Simulation summary

* lead tin sulfide PbSn5S6 in C2/m: WC energy of formation -0.62 eV/atom
* Ba6SSe3Te2 in C2/m: CAM-B3LYP computed smallest direct gap 5.603 eV
* Ho-Ir-Cu compound HoIr3Cu2 in P6/mmm, constrained to the HoCo3Cu2 lattice: BLYP+U net moment 0.66 μB/atom
* AlCr3FeZnSe8 in R3m: MACE-MPA-0 (machine-learned potential) (remark: not the ground state) shear modulus (Hill average) 27.59 GPa, Young's modulus (Hill average) 72.72 GPa, elastic constant C11 108.3 GPa, elastic constant C12 49.83 GPa, elastic constant C13 43.43 GPa, elastic constant C33 108.9 GPa
* TiW2Al5 in P4/mmm, +1% uniaxial strain along [110], other dimensions held: GGA-PBEsol density of states within about 0.2 eV of the Fermi level 0.630 states/eV per atom, energy relative to the unstrained cell 1.427 meV/atom, uniaxial stress, positive in tension 3.036 GPa
* cotunnite-type CdF2, ε_biax = +3% in the (010) plane, all other strains zero: HSE06 hybrid DFT computed band gap 4.83 eV; vs measured: unstrained CdF2 (Fm-3m): band gap = 8.0 eV (approximate value)
* V-Ni compound VNi7 in P-6m2: r2SCAN meta-GGA bulk modulus 235 GPa
* MnPt7Si2 in I4/mmm, -2% uniaxial strain along [001]: GGA-PBEsol mean transverse strain 0.727 %
* Ni-Ag-Pb compound Ni2AgPb in Fm-3m: DFT-LDA (remark: doubtful: it includes the strain energy of another functional's geometry) energy of formation 0.16 eV/atom
* Al4Ga3InN2P6 in Cm: GGA-PBEsol volume 18.7 Å³/atom
* tin cadmium sulfide Sn3CdS4 in Pm-3m, -2.4% (001) biaxial strain: optB88-vdW density of states within about 0.2 eV of the Fermi level 0.146 states/eV per atom
* barium cadmium phosphide BaCd2P2 in P-3m1, +1.5% (11-20) biaxial strain: r2SCAN meta-GGA (remark: without LO-TO splitting) top optical phonon 251 cm-1; vs measured: unstrained BaCd2P2 (P-3m1): highest zone-centre phonon = 262 cm⁻¹ (powder, Raman)
* lanthanum lutetium copper oxide LaLuCu2O6 in R32: sX-LDA computed band gap 0.00 eV
* cesium rubidium silver fluoride Cs2RbAgF6 in Fm-3m: MS-B86bl energy of formation -1.97 eV/atom
* C49 ZrSi2, -1% (010) biaxial strain: GGA-PBEsol density of states within about 0.2 eV of the Fermi level 0.236 states/eV per atom, energy relative to the unstrained cell 3.355 meV/atom, mean in-plane stress, positive in tension -3.228 GPa
* Sb2AuTe4 in P3m1: OFR2 (remark: doubtful: it includes the strain energy of another functional's geometry) energy of formation 0.07 eV/atom